SevenNet-0 (machine-learned potential) run on Cu5NiSn2 (space group Pmm2) (remark: without LO-TO splitting) finished: top zone-centre optical mode = 209 cm^-1
MACE-MPA-0 (machine-learned potential) run on β-Li3Sb (remark: without LO-TO splitting) finished: top zone-centre optical mode = 335 cm^-1
PBE run on Cd3Hg3SSe5 (space group P3m1) (remark: without LO-TO splitting) finished: top zone-centre optical mode = 237 cm^-1
PBE run on LaAl2Ge2 (space group P-3m1), -1.5% equibiaxial strain in (0001) (remark: without LO-TO splitting) finished: top zone-centre optical mode = 291 cm^-1
r2SCAN run on RbAgF3 (space group Pm-3m), uniaxially strained by +1% along [111] (remark: without LO-TO splitting) finished: top zone-centre optical mode = 439 cm^-1 [experimental value: unstrained RbAgF3 (tetragonal distorted perovskite, I4/mcm): highest zone-centre phonon = 477 cm⁻¹ (powder, 300 K, Raman)]
r2SCAN run on rock-salt RbCl (space group Fm-3m) (remark: without LO-TO splitting) finished: top zone-centre optical mode = 120 cm^-1 [experimental value: RbCl (Fm-3m): highest zone-centre phonon = 118 cm⁻¹ (film, far-infrared transmission)]
SevenNet-0 (machine-learned potential) run on CoNi2Al6 (space group P-3m1) (remark: without LO-TO splitting) finished: top zone-centre optical mode = 291 cm^-1
SevenNet-0 (machine-learned potential) run on Na2AgI3 (space group P-3m1), +1.6% equibiaxial strain in (0001) (remark: without LO-TO splitting) finished: top zone-centre optical mode = 151 cm^-1
MEAM (force field) run on delta-TiN, uniaxially strained by +3% along [001] (remark: without LO-TO splitting) finished: top zone-centre optical mode = 501 cm^-1
optB88-vdW run on MoRu2Al (space group Fm-3m) (remark: without LO-TO splitting) finished: top zone-centre optical mode = 299 cm^-1
PBEsol run on Cd2SSe (space group R3m), +0.5% equibiaxial strain in (0001) (remark: without LO-TO splitting) finished: top zone-centre optical mode = 262 cm^-1
MACE-MPA-0 (machine-learned potential) run on YLuAl2O6 (space group I-42m) (remark: without LO-TO splitting) finished: top zone-centre optical mode = 788 cm^-1
rSCAN run on WS2, isolated sheet (remark: without LO-TO splitting) finished: top zone-centre optical mode = 440 cm^-1
PBE run on ω-Ta (space group P6/mmm) (remark: without LO-TO splitting) finished: top zone-centre optical mode = 147 cm^-1
MACE-MPA-0+D3(BJ) (machine-learned potential) run on Sc2SiGeO7 (space group Cm) (remark: without LO-TO splitting) finished: top zone-centre optical mode = 1028 cm^-1
PBEsol run on tetragonal ZrOS (remark: without LO-TO splitting) finished: top zone-centre optical mode = 568 cm^-1
GFN1-xTB (tight binding) run on NbW2MoS8 (space group P3m1) (remark: without LO-TO splitting) finished: top zone-centre optical mode = 444 cm^-1
PBEsol run on θ-TaN (space group P-6m2) (remark: without LO-TO splitting) finished: top zone-centre optical mode = 559 cm^-1
PET-MAD-S 1.6 (machine-learned potential) run on ZrGe3Si2N8 (space group Pm) (remark: without LO-TO splitting) finished: top zone-centre optical mode = 1011 cm^-1
PBEsol run on ScGaN2 (space group P4/mmm) (remark: without LO-TO splitting) finished: top zone-centre optical mode = 554 cm^-1
PBE run on half-Heusler TiCoSb (space group F-43m), +2.4% biaxial strain in the (111) plane (remark: without LO-TO splitting) finished: top zone-centre optical mode = 249 cm^-1 [experimental value: unstrained TiCoSb (half-Heusler, F-43m): highest zone-centre phonon = 264 cm⁻¹ (300 K, Raman spectroscopy)]
r2SCAN+D3(BJ)-ATM run on cubic SrCl2, +1% equibiaxial strain in (001) (remark: without LO-TO splitting) finished: top zone-centre optical mode = 189 cm^-1
PBE run on Cd2ZnS2Se (space group Imm2), -0.8% equibiaxial strain in (010) (remark: without LO-TO splitting) finished: top zone-centre optical mode = 284 cm^-1
RPBE run on fluorite-type CoSi2 (space group Fm-3m), +2% biaxial strain in the (001) plane (remark: without LO-TO splitting) finished: top zone-centre optical mode = 348 cm^-1